BHfN2Cl [I-4m2] by DFT-PBEsol => hole effective mass (harmonic mean over directions) 0.955 m₀, VRH shear modulus G 31.57 GPa, isotropic Young's modulus in the Voigt–Reuss–Hill (VRH) scheme 88.57 GPa, elastic modulus C$_{11}$ 181.0 GPa, elastic modulus C$_{12}$ 151.2 GPa
germanium monosulfide, 2D slab by MS2 => hole effective mass (harmonic mean over directions) 0.704 m₀
spinel Y2CdS4 [Fd-3m] by DFT (LDA) => hole effective mass (harmonic mean over directions) 0.462 m₀
CdHgZnTe$_{3}$ [P3m1, no. 156] by DFT-r2SCAN => hole effective mass (harmonic mean over directions) 0.121 m₀, VRH shear modulus G 16.23 GPa, isotropic Young's modulus in the Voigt–Reuss–Hill (VRH) scheme 43.21 GPa, elastic modulus C$_{11}$ 67.07 GPa, elastic modulus C$_{12}$ 31.05 GPa
gallium nitride by GLLB-SC => hole effective mass (harmonic mean over directions) 0.400 m₀ [measured: hole mass = 0.8 m_e (wurtzite, approximate)]
In$_{3}$GaAl$_{2}$N$_{6}$ [P3m1, no. 156] by DFT-PBEsol => hole effective mass (harmonic mean over directions) 0.521 m₀
Ti3SiO8 [Cmmm], +3.6% shear strain between [010] and [100] by DFT-PBE => hole effective mass (harmonic mean over directions) 2.744 m₀
PbCd2Se3 [Imm2] by DFT-PBEsol (remark: doubtful) => hole effective mass (harmonic mean over directions) 0.534 m₀
ZnCd$_{5}$Se$_{5}$Te [Cm, no. 8] by DFT (LDA) (remark: doubtful: the gap is so narrow that the bands may be inverted) => hole effective mass (harmonic mean over directions) 0.104 m₀
hafnium titanate [I4$_{1}$md, no. 109] by DFT-PBE => hole effective mass (harmonic mean over directions) 2.368 m₀
sodium hexafluoroarsenate [Fm$\bar{3}$m, no. 225] by DFT-PBEsol (remark: doubtful) => hole effective mass (harmonic mean over directions) 5.565 m₀
tantalum pentoxide [Cmmm, no. 65] by DFT-PBEsol => hole effective mass (harmonic mean over directions) 2.181 m₀
LuScTa$_{2}$O$_{8}$ [Cm, no. 8], -1% uniaxial strain along [100] by DFT-PBE => hole effective mass (harmonic mean over directions) 7.648 m₀, E$_{strain}$ 0.871 meV atom⁻¹, uniaxial normal stress (compression negative) -1.750 GPa
tetragonal Ru$_{2}$Ge$_{3}$, +1.5% biaxial strain in the (001) plane, other dimensions held by DFT (LDA) (remark: doubtful: the gap is so narrow that the bands may be inverted) => hole effective mass (harmonic mean over directions) 0.302 m₀
Bi$_{2}$Te$_{2}$Se, 2D slab by r2SCAN+D3(BJ) => hole effective mass (harmonic mean over directions) 0.332 m₀
Ge3SSeTe [P3m1] by DFT (LDA) => hole effective mass (harmonic mean over directions) 0.434 m₀
α-cesium lead bromide, at 4.5 GPa by DFT (LDA) => hole effective mass (harmonic mean over directions) 0.073 m₀ [measured: CsPbBr3 (Pnma) at ambient pressure: hole mass = 0.26 m_e (angle-resolved photoelectron spectroscopy)]
thallium manganese fluoride [Pm$\bar{3}$m, no. 221] by TPSS (remark: doubtful) => hole effective mass (harmonic mean over directions) 3.192 m₀
Mg$_{2}$Zn$_{4}$SSe$_{5}$ [P3m1, no. 156] by PW91 => hole effective mass (harmonic mean over directions) 0.393 m₀
Mg$_{2}$CdHgTe$_{4}$ [Cm, no. 8] by DFT-PBEsol => hole effective mass (harmonic mean over directions) 0.235 m₀
SrZn$_{2}$P$_{2}$ [P$\bar{3}$m1, no. 164] by DFT-PBEsol => hole effective mass (harmonic mean over directions) 0.208 m₀
Li$_{2}$TaNbO$_{6}$ [R3, no. 146], +0.8% biaxial strain in the (0001) plane by mBJ (remark: doubtful) => hole effective mass (harmonic mean over directions) 2.671 m₀
alpha-quartz silica [P3$_{2}$21, no. 154], at 4.5 GPa by GLLB-SC (remark: doubtful) => hole effective mass (harmonic mean over directions) 5.175 m₀
MgZn$_{2}$O$_{3}$ [P6$_{3}$mc, no. 186] by DFT-PBEsol => hole effective mass (harmonic mean over directions) 0.651 m₀
Pb$_{2}$GaNbO$_{6}$ [Amm2, no. 38] by AM05 => hole effective mass (harmonic mean over directions) 0.562 m₀
Ga$_{2}$BAl$_{3}$N$_{6}$ [P31m, no. 157], -1% biaxial strain in the (0001) plane by DFT (LDA) => hole effective mass (harmonic mean over directions) 0.612 m₀
Sn$_{2}$GeSiO$_{8}$ [Cmm2, no. 35] by DFT-PBE => hole effective mass (harmonic mean over directions) 1.581 m₀
MgCdHgSe3 [P3m1], +1.6% biaxial strain in the (11-20) plane by DFT-r2SCAN => hole effective mass (harmonic mean over directions) 0.192 m₀, E$_{strain}$ 3.321 meV atom⁻¹, mean in-plane stress (negative in compression) 1.232 GPa
Sr$_{2}$GeVO$_{6}$ [P$\bar{3}$m1, no. 164] by r2SCAN+rVV10 => hole effective mass (harmonic mean over directions) 2.179 m₀, largest single-site spin moment (m$_{max}$) 0.786 μB
InAlS$_{3}$ [Cm, no. 8] by DFT-r2SCAN => hole effective mass (harmonic mean over directions) 1.368 m₀
CuPt-ordered GaAlAs2 [R3m] by GLLB-SC => hole effective mass (harmonic mean over directions) 0.161 m₀
H$_{2}$CdGeO$_{4}$ [Pm, no. 6] by DFT-PBEsol => hole effective mass (harmonic mean over directions) 1.520 m₀